Calculated properties

CaReF₆ (Fm3̄m)
functional: r2SCAN
largest atomic magnetic moment: 1.48 Bohr magnetons
magnetisation μ0M: 0.00 T
energy of the lowest non-ferromagnetic order relative to the ferromagnetic state: -2 meV per magnetic atom

Sr₂CrO₃ (Immm)
functional: r²SCAN+U+rVV10
net spin moment: 0.00 Bohr magnetons per atom

CaF₂·5H₂O (P1)
functional: r²SCAN+D3
formation energy from the elements: -1.56 eV per atom

Ca₆La₂O₉ (P3̄1m)
functional: r2SCAN
formation energy from the elements: -3.26 eV per atom

CsAuS₃ (P2₁/c)
functional: r²SCAN+rVV10
K0: 17 GPa

rhombohedral calcium monouranate
functional: PBE
ρ: 7.29 g/cm3
decomposition energy ΔEd (compound minus competing phases): -71 meV/atom
E_coh: 6.66 eV per atom
experiment: density 7.45 g/cm³

CsScMo₂O₈ (cesium scandium double molybdate) (P3̄m1)
functional: HSE06
computed lowest direct bandgap: 5.32 eV
ρ: 3.38 g/cm3

Sb2OS2 (Pccn)
functional: HSE06
computed band gap: 2.28 eV

BaFeO₃ (C2/m)
functional: r2SCAN
remark: the magnetic order is undecided
net spin moment: 0.00 Bohr magnetons per atom
experiment: BaFeO3 (cubic perovskite, Pm-3m): saturation moment per atom 0.7 μB (powder, in a saturating field, magnetisation)

V3CrSi8 (C222), no spin
functional: r2SCAN
average volume per atom: 12.3 Å3/atom

CuPF₆ (cuprous hexafluorophosphate) (R3̄)
functional: r2SCAN
computed band gap: 1.63 eV

Mn₃Co₃Ga₂C (P4₂/mmc)
functional: r2SCAN
formation energy from the elements: -0.16 eV per atom

BiAlTeO₆ (P312)
functional: r2SCAN
clamped-ion permittivity ε∞ computed with the r2SCAN functional: 4.43

CaO₆ (I4̄2d)
functional: r2SCAN
average volume per atom: 15.0 Å3/atom

UAu₂Bi₆ (R3̄m)
functional: r2SCAN
average volume per atom: 32.3 Å3/atom

Na₂BiRuO₆ (R3̄)
functional: r2SCAN
formation energy from the elements: -1.32 eV per atom

TaReB (Cmcm)
functional: PBE
ρ: 16.66 g/cm3
E_coh: 7.91 eV per atom
electronic DOS g(EF): 0.58 per eV per atom

NaBiF₆ (sodium hexafluorobismuthate) (R3̄)
functional: PBE
K0: 5 GPa

MoBr₃ (molybdenum(III) bromide) (P6₃/mcm)
functional: r²SCAN+U+rVV10
average volume per atom: 29.9 Å3/atom
experiment: MoBr3 (Pmmn): volume 28.53 Å³/atom (diffraction)

In₂ClF (P2₁/m)
functional: r²SCAN+rVV10
ρ: 4.84 g/cm3
E_coh: 3.26 eV per atom

Na₂U₃O₁₀ (I4/mmm), NM calculation
functional: r²SCAN+U
average volume per atom: 14.3 Å3/atom

LaBC₅ (Pm)
functional: r2SCAN
ρ: 4.51 g/cm3
E_coh: 7.02 eV per atom
electronic DOS g(EF): 0.138 per eV per atom

Fr₃Ra₂SbBr₄ (R3̄m)
functional: r²SCAN+rVV10
formation energy from the elements: -1.82 eV per atom

NaLiTe (Pnma)
functional: HSE06
computed band gap: 3.17 eV